{"formula": "Ga3Al2Sb3Bi2", "sg": "R3m", "xc": "PET-OMat-S (machine-learned potential)", "cell volume per atom [Å³/atom]": 31.5}
{"formula": "ordered Zr0.5Ti0.5O2", "sg": "Pmn21", "case": "under biaxial strain of +1% in the (001) plane", "xc": "DFT (PBEsol)", "cell volume per atom [Å³/atom]": 18.8}
{"formula": "GeSb2Se2Te2", "sg": "I-4m2", "xc": "SevenNet-0 (machine-learned potential)", "cell volume per atom [Å³/atom]": 30.1}
{"formula": "GeSiN2O", "sg": "Cc", "case": "-3% biaxial strain in the (001) plane", "xc": "DFT (PBE)", "cell volume per atom [Å³/atom]": 12.5}
{"formula": "Na3AgH4O4", "sg": "Cm", "xc": "DFT (PBEsol)", "cell volume per atom [Å³/atom]": 10.3}
{"formula": "VMoSe3S", "sg": "P3m1", "xc": "PBE+D3(BJ)", "cell volume per atom [Å³/atom]": 18.8}
{"formula": "GaAl2Sb3", "sg": "Imm2", "xc": "MACE-MPA-0 (machine-learned potential)", "cell volume per atom [Å³/atom]": 29.9}
{"formula": "AgCrSeTe", "sg": "R3m", "case": "under biaxial strain of -3% in the (0001) plane", "xc": "optB88-vdW", "cell volume per atom [Å³/atom]": 27.3}
{"formula": "Cu", "sg": "Fm-3m", "xc": "rev-vdW-DF2", "cell volume per atom [Å³/atom]": 11.5, "expt.": "volume 11.81 Å³/atom (diffraction)"}
{"formula": "Ba2SrTi3O9", "sg": "P4mm", "case": "under biaxial strain of -2.4% in the (001) plane", "xc": "PET-OMat-S (machine-learned potential)", "cell volume per atom [Å³/atom]": 13.4}
{"formula": "Li8ZrO6", "sg": "R-3", "case": "at a pressure of 9 GPa", "xc": "PBEsol+U", "cell volume per atom [Å³/atom]": 8.3}
{"formula": "MgS", "sg": "P63mc", "xc": "r2SCAN meta-GGA", "cell volume per atom [Å³/atom]": 22.7, "expt.": "MgS (Fm-3m): volume 17.61 Å³/atom (diffraction)"}
{"formula": "CoCu", "sg": "P-6m2", "case": "under biaxial strain of -1.6% in the (10-10) plane", "xc": "DFT (PBE)", "cell volume per atom [Å³/atom]": 11.3}
{"formula": "MgMn2S4", "sg": "Fd-3m", "case": "-3% uniaxial strain along [110]", "xc": "DFT-LDA", "cell volume per atom [Å³/atom]": 16.4}
{"formula": "HfTi2MoN4", "sg": "P3m1", "case": "at a pressure of 4.5 GPa", "xc": "DFT (PBE)", "cell volume per atom [Å³/atom]": 10.1}
{"formula": "Pb3Si3N8", "sg": "P-6", "xc": "DFT (PBE)", "cell volume per atom [Å³/atom]": 14.2}